Computed values

* enargite-type copper thiophosphate: derived from HSE06, and from the study of doping limits (r2SCAN+rVV10, against HSE06's band edges) span between the two doping limits 2.35 eV
* Zn₃Nb₃C (Fd3̄m, #227): DFT (r2SCAN) bulk modulus 175 GPa
* InSc₂S₄ (C2/m, #12): hybrid DFT (HSE06) calculated least direct gap 2.72 eV, calculated band gap with spin-orbit coupling 2.59 eV
* Mo₁₇CoN₃₆ (R3m, #160): DFT (r2SCAN) energy of formation -0.32 eV/atom
* ZnAgHf₄ (P4/mmm, #123): DFT (r2SCAN) net moment 0.00 μB/atom
* AlHg₂CuS₄ (I4̄, #82), N interstitial defect (Nᵢ): the study of a defect (r2SCAN, against HSE06's band edges) defect's formation energy in mid-gap, under the growth that favours it 3.44 eV, interstitial's formation energy in mid-gap, from its element 2.41 eV
* (311) Al₂ZnPt₅ surface (Cmmm, #65): RPBE surface energy 1.52 J/m2
* (411) Cr₄Mo₅ surface (I4/mmm, #139), non-spin-polarized: DFT-LDA work function 4.62 eV
* platinum ditelluride (P3̄m1, #164): r2SCAN+D4 volume 25.1 Å³/atom; vs lab value: volume 24.43 Å³/atom (diffraction)
* NaCH₂ON₅·2H₂O (C2/c, #15): DFT (r2SCAN) net moment 0.00 μB/atom
* CuRbTe₃ (P1̄, #2): DFT (r2SCAN) shear modulus 10 GPa, Young's modulus 25 GPa
* AlTb₃C (Pm3̄m, #221): r2SCAN+rVV10 energy of formation -0.51 eV/atom